Task: estimate the r2SCAN result for a (100)-oriented RhCuGa₂ surface (Cmme).
Answer: work function 4.53 eV

Q: What does rev-vdW-DF2 give for ZnSnF₆ (zinc hexafluorostannate) (R3̄)?
A: The atomic volume is 13.4 Å3/atom.
Measurements on it find a volume of 13.55 Å³/atom (diffraction).

Q: What does r2SCAN give for NdRhIn₂ (Cmcm) (remark: 4f moments left out)?
A: The net magnetic moment μ is 0.00 μB per atom.

Q: What does r2SCAN give for CsYBeSe₃ (Cmcm)?
A: The density ρ is 4.41 g/cm3 and the crystal binding energy relative to isolated atoms is 4.36 eV per atom.